First-principles data

CHGNet 0.3.0+D3(BJ) (machine-learned potential) predicts that F3Sc (Pm-3m, cubic) has a lowest q = 0 optical phonon frequency ν_opt (minus sign if imaginary) of 107.0 1/cm.

PBE+D3(BJ) predicts that InGaS2 (P-3m1) (+1.5% biaxial strain in the (0001) plane, other dimensions held) (remark: doubtful) has a static k value of 9.6.

PET-OMAD-S (machine-learned potential) predicts that InBN2 (R3m) has a V/N of 10.5 Å³ per atom.

DFT (PBE) gives Cu3Au-type Ir3Ta an elastic stiffness c44 of 254.2 GPa, a Poisson's ratio (Hill) of 0.233, a vL (polycrystal) of 5.392 km/s, a polycrystalline transverse sound velocity of 3.180 km/s and a Debye characteristic temperature from elastic data of 424.5 K.

DFT (PBE) predicts that O2Zr (Pnma, orthorhombic) has a V/N of 14.8 Å³ per atom. Experiment gives O2Zr (P21/c) a volume of 11.74 Å³/atom (diffraction).

GFN1-xTB (tight binding) gives Al3AsP2 (Imm2, orthorhombic) (remark: without LO-TO splitting) a highest Γ-point phonon frequency of 402 1/cm.

PET-OMat-S (machine-learned potential) predicts that TaNbC2 (P-6m2) (+0.8% biaxial strain in the (0001) plane) has a lowest q = 0 optical phonon frequency ν_opt (minus sign if imaginary) of 184.2 1/cm.

DFT (PBEsol) predicts that rock-salt CZr (Fm-3m, cubic) has a ρ_calc of 6.742 g/cc, an avg. NN distance rNN of 2.334 Å, a lattice parameter a of 4.668 Å and a mean bond length between the Zr site and its 6 nearest neighbours of 2.334 Å. Experiment gives CZr (Fm-3m) a density of 6.59 g/cm³ (B1 (NaCl)) and a = 4.689 Å (NaCl type).

DFT (PBE) gives HTaV (Cm, monoclinic) a V/N of 11.4 Å³ per atom.

DFT (PBE) predicts that wurtzite CdS (P63mc) has a lattice parameter a of 4.200 Å, a length of lattice vector c of 6.836 Å, a ρ_calc of 4.594 g/cc, an avg. NN distance rNN of 2.568 Å, a shortest S nearest-neighbour distance of 2.568 Å and a longest center-to-vertex distance in the S coordination polyhedron of 2.574 Å. Experimentally, it has a = 4.136, c = 6.714 Å (hexagonal, 300 K) and a density of 4.9 g/cm³.

DFT (PBEsol) gives galaxite (Al2MnO4) a largest single-site spin moment (m_max) of 3.861 μB. As measured, it has an ordered moment of 3.91 μB (cubic, for Mn, 4.2 K).

PET-OMat-S (machine-learned potential) predicts that C3HfN3Ti5 (Pm, monoclinic) has a bulk modulus B0 of 252 GPa.

optB88-vdW predicts that WC-type NNb (+3.6% shear strain between [1-100] and [11-20]) (remark: without LO-TO splitting) has a highest Γ-point phonon frequency of 530 1/cm.

DFT (PBEsol) gives CHfNNb (P-6m2, hexagonal) a V/N of 13.2 Å³ per atom.

DFT (PBEsol) predicts that B1 CTi has an elastic stiffness c44 of 173.5 GPa, a Poisson's ratio (Hill) of 0.214, a vL (polycrystal) of 10.24 km/s, a polycrystalline transverse sound velocity of 6.175 km/s and a Debye characteristic temperature from elastic data of 945.9 K. In experiments on it, the C44 is 175 GPa, the Poisson's ratio is 0.19 (face centered cubic), the longitudinal speed of sound is 10.03 km/s (298 K), the transverse speed of sound is 6.1 km/s (ceramic, 96% dense, pulse-echo ultrasonic) and the Debye temperature is 845 K (calorimetric, per gram-atom basis, average or preferred value, low-temperature heat capacity).

EAM (force field) gives CrB-type CuZr (+3% biaxial strain in the (100) plane, other dimensions held) (remark: doubtful: it relaxed to a cell whose proportions differ from the given one's by over 8%) a strain energy per atom of 25.29 meV per atom and an average in-plane stress (tensile positive) of 7.261 GPa.

PET-OMAD-S (machine-learned potential) predicts that H3MgTl (Pm-3m, cubic) has a lowest q = 0 optical phonon frequency ν_opt (minus sign if imaginary) of 87.22 1/cm.

DFT-LDA gives AsBr2PbSc (P-6m2, hexagonal) a calculated minimum direct energy gap of 0.859 eV.

DFT (PBEsol) gives M'-type LuO4Ta (+1.5% uniaxial strain along [010]) (remark: doubtful) a CBM effective mass of 1.96 m_e.

GW (G0W0@PBE) gives N2W (Fd-3m, cubic) (+3% uniaxial strain along [001]) a calculated E_gap of 0.78 eV.

HSE06@PBE gives AgCl6InRb2 double perovskite a calculated E_gap of 2.36 eV.

DFT (PBEsol) gives Ba2O6SnTi (P4/mmm, tetragonal) (remark: doubtful) a CBM effective mass of 0.66 m_e.

DFT-LDA predicts that lonsdaleite Si (+2.4% uniaxial strain along [0001], other dimensions held) (remark: without LO-TO splitting) has a highest Γ-point phonon frequency of 500 1/cm. Experiment gives unstrained Si (4-layer polytype, P63/mmc) a highest zone-centre phonon of 516 cm⁻¹ (powder, Raman at room temperature).

DFT-LDA gives NaZn2 (P6/mmm, hexagonal) (remark: doubtful) an avg. Fermi velocity vF of 8.881 10⁵ m/s.

r2SCAN0 predicts that HgS (P6_3mc, hexagonal) has a calculated E_gap of 1.17 eV. In the lab, HgS (red HgS, P3121) shows a band gap of 2.1 eV.

DFT (PBE) predicts that ScGaN2 (P4/mmm) (+4.5% biaxial strain in the (001) plane) has a V/N of 11.4 Å³ per atom.

DFT-LDA gives Cl2Fe (C2/m, monoclinic) (remark: not the ground state) a largest single-site spin moment (m_max) of 3.320 μB. Experimentally, Cl2Fe (hexagonal, R-3m) has an ordered moment of 4.4 μB (for Fe, neutron diffraction).

PET-OMAD-S+D3(BJ) (machine-learned potential) gives wurtzite GaN (remark: without LO-TO splitting) a highest Γ-point phonon frequency of 690 1/cm. Measurements on GaN (P63mc) find a highest zone-centre phonon of 692 cm⁻¹ (300 K, inelastic x-ray scattering).

DFT (PBE) predicts that cubic BaZrO3 (Pm-3m) has a V/N of 15.3 Å³ per atom. As measured, BaZrO3 (Pm-3m) has a volume of 14.73 Å³/atom (diffraction).

GFN1-xTB (tight binding) gives AlGa7N8 (Cm, monoclinic) (-1% uniaxial strain along [010]) a V/N of 12.8 Å³ per atom.

DFT (PBE) predicts that CdO3Sn (C2/m, monoclinic) (-1.2% biaxial strain in the (001) plane) has a calculated minimum direct energy gap of 0.459 eV. When unstrained CdO3Sn (Pnma) is measured, the band gap is 3.0 eV (powder).

rev-vdW-DF2 gives Cd2PI (P3m1) (-2.4% biaxial strain in the (0001) plane, other dimensions held) (remark: without LO-TO splitting) a highest Γ-point phonon frequency of 300 1/cm.